* Ca2(CN2)F2 (P21/m, No. 11): HSE06 volume 14 Å³ per atom
* BaSrSiSe4 (P21, No. 4): r2SCAN+rVV10 volume 29 Å³ per atom
* YAuSiH (P-3m1): r2SCAN volume 16 Å³ per atom
* Ta2Se3 (P21/m, No. 11): r2SCAN volume 20 Å³ per atom
* caesium tin chloride (Cmcm, No. 63): r2SCAN+rVV10 volume 32 Å³ per atom [measured: CsSnCl3 (Pm-3m): volume 33.35 Å³/atom (diffraction)]
* tetragonal spinel lithium zinc niobate: r2SCAN+rVV10 volume 11 Å³ per atom [measured: volume 11.09 Å³/atom (diffraction)]
* Li10MgSn6F36 (P312, No. 149): r2SCAN+rVV10 volume 16 Å³ per atom
* GaSeBr (Pnma, No. 62): r2SCAN+rVV10 volume 27 Å³ per atom
* LiCuZnSi (F-43m, No. 216): PBE volume 13 Å³ per atom
* BaH2S2 (R-3m): r2SCAN+rVV10 volume 21 Å³ per atom
* mercury(II) chromate (Pmn21, No. 31): r2SCAN+rVV10 volume 14 Å³ per atom
* dicalcium lead tetraoxide (Pbam, No. 55): HSE06 volume 14 Å³ per atom [measured: volume 13.73 Å³/atom (diffraction)]
* NaInBr2 (R-3m, No. 166): r2SCAN+rVV10 volume 30 Å³ per atom
* ThCuTl (P63mc): r2SCAN volume 24 Å³ per atom
* Cs2PdI6 (I4/mmm): r2SCAN+rVV10 volume 40 Å³ per atom
* plumbous iodide (Pnma, No. 62): r2SCAN+rVV10 volume 38 Å³ per atom [measured: PbI2 (R-3m): volume 41.84 Å³/atom (diffraction)]
* TaPt3 (Pmma, No. 51): r2SCAN volume 16 Å³ per atom [measured: TaPt3 (Pmmn): volume 15.39 Å³/atom (diffraction)]
* CaPb2Cl6 (I4/mmm, No. 139): r2SCAN+rVV10 volume 27 Å³ per atom
* LaMgSn (I4/mmm, No. 139): r2SCAN volume 29 Å³ per atom
* ZnTiN2 (I-42d): r2SCAN volume 12 Å³ per atom
* rhombohedral dibismuth triselenide (R-3m, No. 166): r2SCAN+rVV10 volume 29 Å³ per atom [measured: volume 28.38 Å³/atom (diffraction)]
* PdSe2 (Pa-3): r2SCAN volume 20 Å³ per atom [measured: PdSe2 (Pbca): volume 21.20 Å³/atom (diffraction)]
* two-layer pseudowollastonite (monocalcium silicate) (C2/c, No. 15): r2SCAN volume 13 Å³ per atom [measured: volume 13.27 Å³/atom (diffraction)]
* iodine(III) fluoride (Cmcm, No. 63): r2SCAN+rVV10 volume 17 Å³ per atom